Calculated properties

With MACE-MPA-0 (machine-learned potential), we obtain for PtNi2Al in I-4m2 (remark: without LO-TO splitting) a highest zone-center phonon frequency of 287 cm-1. With PBEsol, we obtain for In4GaAs4Sb in R3m (remark: without LO-TO splitting) a highest zone-center phonon frequency of 242 cm-1. Calculations on In2Al5As7 in R3m with r²SCAN (remark: without LO-TO splitting) yield a highest zone-center phonon frequency of 387 cm-1. Calculations on scheelite zirconium germanate (-1.5% biaxial strain in the (001) plane) with PBEsol (remark: without LO-TO splitting) yield a highest zone-center phonon frequency of 789 cm-1. In experiments on unstrained ZrGeO4 (I41/a), the highest zone-centre phonon is 802 cm⁻¹ (powder, Raman spectroscopy). Calculations on Pb2TiNbO6 in P4/mmm (-1% biaxial strain in the (001) plane) with CHGNet 0.3.0 (machine-learned potential) (remark: without LO-TO splitting) yield a highest zone-center phonon frequency of 425 cm-1. Calculations on NbIr2 in I4/mmm with BLYP (remark: without LO-TO splitting) yield a highest zone-center phonon frequency of 156 cm-1. Calculations on scheelite-type potassium pertechnetate with PET-OMAD-S (machine-learned potential) (remark: without LO-TO splitting) yield a highest zone-center phonon frequency of 923 cm-1. With SevenNet-l3i5 (machine-learned potential), we obtain for ordered Ga0.4Al0.6P0.6Sb0.4 in R3m (on the lattice of Ga2Al3P3As2) (remark: without LO-TO splitting) a highest zone-center phonon frequency of 424 cm-1. Calculations on bixbyite indium oxide in Ia-3 (+1.2% biaxial strain in the (001) plane) with PBEsol (remark: without LO-TO splitting) yield a highest zone-center phonon frequency of 588 cm-1. When unstrained In2O3 (cubic bixbyite, Ia-3) is measured, the highest zone-centre phonon is 636.2 cm⁻¹ (single crystal, 10 K, Raman spectroscopy). Calculations on Ba2CaNbO6 in C2/m with r²SCAN (remark: without LO-TO splitting) yield a highest zone-center phonon frequency of 753 cm-1. Calculations on BaPd2Al in Pmmn with PET-OMat-S (machine-learned potential) (remark: without LO-TO splitting) yield a highest zone-center phonon frequency of 284 cm-1. Calculations on Zr2Al in I4/mcm with r²SCAN (remark: without LO-TO splitting) yield a highest zone-center phonon frequency of 363 cm-1.